Simulation summary

Compound; Space group; System; Method; Remark; Result; experimental value
NiAs-type CrSb; P63/mmc; (11-20) slab, 7.9 Å thin film; PBEsol; -; surface energy γ 1.28 J/m^2; -
In2Al2N3P; Cm; (010) surface, 5.3 Å film; PBEsol; -; electron affinity χ 4.53 eV; -
Nb2S5; C2; (100) slab, 15.6 Å thin film; PET-OMat-S (machine-learned potential); -; surface energy γ 0.11 J/m^2; -
4H-SnS2; -; nanosheet, 1 layer thick; PBE+D3(BJ); -; valence band maximum below the vacuum level 6.74 eV; SnS2 (P-3m1): ionisation energy 6.44 eV (single crystal, 300 K, slight surface contamination, possible band bending, XPS)
hcp Hf; -; (10-10) slab, 8.2 Å thin film; PBE; doubtful: it includes the strain energy of another functional's geometry; surface energy γ 1.85 J/m^2; -
LiSrTiH6; F-43m; neutral Sr vacancy, 36-atom cell; revPBE; -; "total magnetic moment per cell 2 μB; largest atomic spin magnetic moment 0.283 μB"; -
beta-Si3N4; -; (0001) slab, 4.4 Å thin film; PBE0@PBE; -; calculated energy band gap 3.30 eV; bulk Si3N4 (amorphous): band gap 5.0 eV (approximate value)
orthorhombic InS; Pnnm; (001) slab, 3.9 Å thin film; LDA; -; electron affinity χ 4.28 eV; -
PbSiC2; P3m1; -; PBEsol; -; "unit-cell parameter a 3.389 angstrom; lattice parameter c 16.88 angstrom"; -
Hf5VC2N4; Cm; Ta atom occupying a Hf lattice site (Ta_Hf) (site 3 of 5), 1 out of 15; PBEsol; doubtful; substitution energy E_sub 1.60 eV; -
ordered Sn0.5Si0.5O2; Cmmm; (010) slab, 13.0 Å thin film; PBE; -; surface energy γ 1.05 J/m^2; -
YSc3AlN5; Cm; neutral N self-interstitial (N_i), 30-atom supercell; r2SCAN; -; "total magnetic moment per cell 1 μB; largest atomic spin magnetic moment 0.206 μB"; -
WMoN; R3m; (11-20) slab, 5.7 Å thin film; PBEsol; -; surface energy γ 3.01 J/m^2; -
ScTi3N4; R-3m; Nb substituting for Ti (site 1 of 2), 8.33% Nb; PBEsol; -; mean density of states in a window of roughly ±0.4 eV centred on EF 0.351 states/eV per atom; -
HfSnS4; C2/m; nanosheet, 1 layer thick; PBEsol; -; electron affinity χ 6.29 eV; -
B20 ReSi; -; -; PBEsol; -; volume per atom 13.5 Å3/atom; volume 13.61 Å³/atom (diffraction)
LiCaAlF6; P312; (11-20) slab, 10.0 Å thin film; LDA; -; calculated energy band gap 6.17 eV; bulk LiCaAlF6 (P-31c): band gap 12.65 eV (single crystal, synchrotron VUV reflection and luminescence excitation spectra)
beta-PbO; -; -; rVV10; -; "unit-cell parameter a 5.918 angstrom; cell length b 5.564 angstrom; lattice parameter c 4.852 angstrom; mass density 9.278 g cm⁻³; mean nearest-neighbour (NN) spacing 2.284 angstrom; mean nearest-neighbour (NN) distance of oxygen for a coordination number of 4 2.409 angstrom"; a = 5.891, b = 5.489, c = 4.775 Å (diffraction, on the paper's own axes), density 9.4 g/cm³ (massicot, powder, pigment)
ordered Ge0.5Si0.5P; Cm; (010) slab, 8.6 Å thin film; PBEsol; -; mean density of states in a window of roughly ±0.2 eV centred on EF 0.247 states/eV per atom; -
Sn2S3Se; P3m1; neutral S vacancy (site 1 of 3), 24-atom cell, from the pure elements; r²SCAN+D3(BJ); doubtful: it includes the strain energy of another functional's geometry; formation enthalpy 2.12 eV; -
PdTeSe; P3m1; S atom occupying a Se lattice site (S_Se), 1 out of 9; PBEsol; -; substitution energy E_sub 0.16 eV; -
ordered In0.5Al0.5As0.5Sb0.5; P3m1; (11-20) slab, 6.5 Å thin film; HSEsol; -; electron affinity χ 4.27 eV; -
3R-WS2; R3m; sheet, 2 layers; rev-vdW-DF2; -; cleavage energy 0.42 J/m^2; -
PtPBr; P3m1; O substituting for P, 1 in 9; r²SCAN+D3(BJ); -; mean density of states in a window of roughly ±0.4 eV centred on EF 0.158 states/eV per atom; -
ordered HfTe1.5S1.5; Pm; nanosheet, 3-layer; r²SCAN+D3(BJ)-ATM; doubtful; work function Φ 4.83 eV; -
ScAlO3; R3c; -; rigid-ion Morse (force field); -; bulk elastic modulus 211 GPa; ScAlO3 (Pnma): bulk modulus 218 GPa (isothermal equation of state from diffraction to 5.2 GPa)
Zn2CdHg3Te6; Cm; (010) slab, 20.1 Å thin film; HSE06; -; electron affinity χ 4.14 eV; -
ordered Ba0.5Sr0.5Ti0.5Zr0.5O3; Pmmm; -; PBEsol; -; "orientationally averaged effective hole mass (harmonic average) 1.230 m₀; maximum zone-centre phonon frequency ω_max of the modelled cell 778.1 cm^-1"; -
ordered InSe0.75S0.25; Pm-3m; -; r2SCAN; -; "unit-cell parameter a 5.815 angstrom; mass density 6.149 g cm⁻³; mean nearest-neighbour (NN) spacing 2.908 angstrom; mean nearest-neighbour (NN) distance of indium for a coordination number of 6 2.908 angstrom"; -
Ta2NbSi6; -; (001)-oriented film, thickness ≈ 13 Å, indexed as {0001} in the underlying hexagonal cell, Hf substituted for the outermost Ta; PBEsol; -; work function Φ 3.57 eV; -
cubic Laves phase SrIr2; -; Ag atom occupying an Ir lattice site (Ag_Ir), 1 out of 16; PBEsol; -; mean density of states in a window of roughly ±0.4 eV centred on EF 0.844 states/eV per atom; -
InGa7As8; P1; neutral Ga vacancy (site 6 of 7), 32-atom cell, from the pure elements; r2SCAN; doubtful: it includes the strain energy of another functional's geometry; formation enthalpy 3.59 eV; -